Calculated properties

## Al4SbAs3 (Amm2)
SevenNet-l3i5 (machine-learned potential) results
shear modulus (Hill average): 28.38 GPa
Young's modulus (Hill average): 73.54 GPa

## Hf2SnBaO6 (Pmm2, No. 25), +1.6% biaxial strain in (001), no Poisson relaxation
r2SCAN results
mean distance to the nearest neighbour: 2.173 Å
shortest distance from O to its first shell of neighbours: 2.006 Å
longest distance from O to its first shell of neighbours: 2.168 Å

## α-stannous oxide, -1.5% (001) biaxial strain
PBE+D3 results
lowest optical phonon at the zone centre (negative if imaginary): 105.6 cm⁻¹

## LaScO3 (lanthanum scandate) (P2/m, No. 10)
rev-vdW-DF2 results
volume: 14.0 Å³/atom
expt.: LaScO3 (Pnma): volume = 13.31 Å³/atom (diffraction)

## Ge2MoCrTe6, sheet
PBEsol results
largest spin moment on one atom: 3.226 μB

## Ga3InSb4 (Pmm2, No. 25), +1.8% shear, axes [001] and [100]
PET-OMAD-S (machine-learned potential) results
energy relative to the unstrained cell: 0.976 meV/atom
shear stress: 0.578 GPa

## Pd4Ir4GeSi7 (Pm, No. 6)
r2SCAN results
energy of formation: -0.64 eV/atom

## α-sodium metaaluminate (R-3m, No. 166)
PBE results
remark: doubtful
hole mass (harmonic mean over directions): 2.298 m_e

## Ga2In2Se3Te (Cm, No. 8), +3% biaxial strain in (100), no Poisson relaxation
PBE+D3(BJ) results
mean distance to the nearest neighbour: 2.585 Å
shortest distance from Se to its first shell of neighbours: 2.501 Å
longest distance from Se to its first shell of neighbours: 2.723 Å

## CrFeTe2 (P-3m1)
PBEsol results
net moment: 1.00 μB/atom

## Cu3AgO2 (Cmce, No. 64), +2% (001) biaxial strain
r2SCAN results
mean electron mass: 1.47 m_e

## TiGe2O6 (C2), -3% biaxial strain in the (010) plane
PBE results
longest distance from Ge to its first shell of neighbours: 1.773 Å
strain normal to the (010) plane: 1.325 %

## hexagonal antiperovskite SbBa3N
PET-OMat-S (machine-learned potential) results
energy of formation: -0.82 eV/atom

## AlAs (aluminum arsenide) (Pa-3, No. 205)
MACE-MPA-0 (machine-learned potential) results
bulk modulus: 62 GPa
expt.: AlAs (F-43m): bulk modulus = 74 GPa (X-ray diffraction in a diamond anvil cell)

## zincblende barium sulphide
PBEsol results
energy of formation: -1.86 eV/atom
expt.: BaS (Fm-3m): formation enthalpy = -465 kJ/mol, or -2.41 eV/atom (293 K)

## SnSrGe2 (P4/mmm, No. 123), at a pressure of 0.5 GPa
r2SCAN results
volume: 24.0 Å³/atom